DFT results

[r2SCANh] L10 FePt (P4/mmm, no. 123): volume = 14 Å³ per atom; vs experiment: volume = 13.80 Å³/atom (diffraction)
[r2SCAN+D3] Ni3(BO3)2 (Pnnm, no. 58) (remark: D3 may have made this false): spin moment of Ni = 1.66 μB
[optB86b-vdW] PbCu2O2 (C2/c, no. 15): theoretical least direct gap = 0.80 eV; vs experiment: band gap = 1.7 eV (powder, optical measurement)
[r2SCAN, Reuss's bound, as under hydrostatic pressure] α-Bi2Se3: bulk modulus = 17 GPa; vs experiment: bulk modulus = 53 GPa (rhombohedral tetradymite, 300 K, high-pressure powder XRD)
[hybrid DFT (HSE06)] Ba2B6O9(OH)4 (P2_1, no. 4): theoretical least direct gap = 7.15 eV
[BEEF-vdW] LaOBr (P4/nmm, no. 129): theoretical band gap = 3.8 eV; vs experiment: optical gap = 5.35 eV (powder, diffuse reflectance edge)
[optB86b-vdW] galena (PbS) (Fm-3m, no. 225): TO phonon at Γ = 69.9 cm⁻¹; vs experiment: zone-centre TO phonon = 8.1 meV (rock salt, 4 K)
[OFR2] Nb2C (Pnma): formation energy = -0.6 eV per atom; vs experiment: Nb2C (α, orthorhombic): formation enthalpy = -186.3 kJ/mol